Calculations on a (101) slab of Si4V3Zr2 (Pnma, no. 62) with r2SCAN meta-GGA yield a surface formation energy of 2.25 J/m2.
With r2SCAN meta-GGA, we obtain for cubic SrF2 (Fm-3m) (no spin) a mean atomic volume of 16.2 Å3/atom. In the lab, SrF2 (Fm-3m) shows a volume of 15.54 Å³/atom (diffraction).
Calculations on CoW (P63/mmc, no. 194) with DFT (PBEsol) yield a K_0 of 316 GPa.
Calculations on Ag4InMg3 (R-3m, no. 166) with r2SCAN meta-GGA yield a calculated density of 7.02 g/cm3, a formation energy with respect to competing phases of 0 meV per atom, an atomisation energy per atom of 2.57 eV per atom and a DOS at the Fermi level of 0.24 per eV per atom.
With r2SCAN+U, we obtain for PrMn2O5 (Pbam) a ΔH_f of -2.60 eV per atom.
With r2SCAN meta-GGA, we obtain for Mg6PdIn3 (P4/mmm) a ΔH_f of -0.23 eV per atom.
Calculations on a (001) slab of RhW (Pmma, no. 51) with RPBE yield an E_ads(N) from RPBE of -0.76 eV.
With r2SCAN meta-GGA, we obtain for CdTe3Zn2 (Cc, no. 9) a net magnetization of 0.00 μB per atom.
With DFT (PBEsol), we obtain for a (310) slab of beta-tantalum (P42/mnm, no. 136) a surface formation energy of 2.81 J/m2. As measured, Ta (Im-3m) has a mean surface energy of 2.5 J/m² (solid-vapor, at the melting point).
Calculations on Mg3Al4Mo(HPO4)4(PO4)4·8H2O (P1, no. 1) with r2SCAN meta-GGA (remark: the magnetic order is undecided) yield a net magnetization of 0.03 μB per atom.
Calculations on Ruddlesden–Popper Ba3O7Sn2 with a search for surface states (r2SCAN) yield a calculated energy depth to which empty surface states extend into the bandgap of 0.00 eV, a calculated extension of filled surface states into the gap from the valence band edge of 0.11 eV and a calculated portion of the bandgap spanned by surface states of 0.11 eV.
With r2SCAN meta-GGA, we obtain for KBS2 (R-3c) a mean atomic volume of 24.9 Å3/atom. In the lab, KBS2 (R-3c) shows a volume of 24.41 Å³/atom (diffraction).
Calculations on a (101) slab of ordered Ag2GaBSe0.125S3.875 (P1, no. 1) with r2SCAN meta-GGA yield a surface formation energy of 0.37 J/m2.
Calculations on DySbSc (P4/nmm, no. 129) with r2SCAN meta-GGA yield an elastic shear modulus of 47 GPa and a Young's modulus E of 117 GPa.
Calculations on H in an interstitial position in Cu2Se3Ti (C2/m, no. 12) with r2SCAN+rVV10, against HSE06's band edges yield a deepest defect level measured from the nearest band edge of 0.16 eV, an E_C − E_D of 0.16 eV, an acceptor ionisation energy (E_A − E_V) of 0.62 eV and an E_f(H_i⁺, E_F = E_VBM) of 1.30 eV.
Calculations on SnSr2 (Pnma, no. 62) with HSE06 hybrid DFT yield a calculated direct gap E_g^dir of 0.53 eV and a calculated band gap with SOC of 0.50 eV.